First-principles data

Crystal	Symmetry	Case	Method	Calculated band gap Eg [eV]	measured
HgCdSSe	Pmm2	at the lattice parameters of HgZnSSe	HSE06	1.09	-
In2GaP3	Imm2	on the lattice of In2GaAs3	LDA	0.21	-
sodium hydride (NaH)	Fm-3m	(001) in-plane biaxial strain of +0.5%	PBEsol	3.59	-
rhombohedral potassium niobium oxide	R3m	-	HSE06@PBE	4.29	-
Zn2InAl3O8	Cm	(010) in-plane biaxial strain of -1.5%	PBE	2.20	-
SnCdO2	P4mm	-	PBE+D3(BJ)	0.52	-
TiSiO4	C2	-	PBEsol0	6.18	-
GaAlAsBi	Pmm2	-	r2SCAN	0.00	-
CuAlBr4	Cmmm	-	PBEsol0	1.92	CuAlBr4 (P-42c): optical gap 4.39 eV (powder, diffuse reflectance onset)
MoSSe	P3m1	-	WC	0.00	MoSSe (Janus 1H monolayer, P3m1): optical gap 1.75 eV (monolayer, 77 K, photoluminescence)
PbMgSeTe	P3m1	-	HSE06	1.48	-
ordered In0.25Sc0.75N	P-6m2	-	PBE	1.35	-
Ge3SiO8	P2	-	r2SCAN	3.42	-
ordered MoS1.5Se0.5	P3m1	under +2.4% shear between [11-20] and [0001]	r2SCAN	0.79	MoS1.5Se0.5 (alloy, P63/mmc): optical gap 1.79 eV (1 layer, photoluminescence)
Mg3Zn2CdS3Se3	P31m	-	r2SCAN	2.37	-
CsRbSn2Br6	P4/mmm	(100) in-plane biaxial strain of +2%	PBE	0.76	-
HfSnSe2S2	-	two-dimensional (2D) nanosheet, uniaxially strained in-plane by +1.6%, normal to a shortest lattice vector	HSE06	0.26	-
Cd3ZnTe2Se2	Pm	-2.25% biaxial strain in the (001) plane, other dimensions held	PBE+D4	0.45	-
ordered Cd0.5Zn0.5Se	P-4m2	-	HSE06@PBE	1.54	Cd0.5Zn0.5Se (alloy, F-43m): band gap 2.1 eV (experimental value quoted from Adachi's 2009 compilation)
NbWS2Te2	P-6m2	-	LAK	0.00	-
CdSn2SSe2	P3m1	on the lattice of PbSn2SSe2	HSE06	0.53	-
α-PbO2-type stannic oxide	-	-	HSE03	2.83	SnO2 (Pbcn): band gap 3.74 eV (film, optical transmission)
Hf2TiMoN4	P4mm	under 3 GPa pressure	LAK	0.00	-
diarsenic trisulfide (As2S3)	-	two-dimensional (2D) nanosheet, uniaxially strained in-plane by +2%, normal to a shortest lattice vector	HSE06@PBE	3.22	-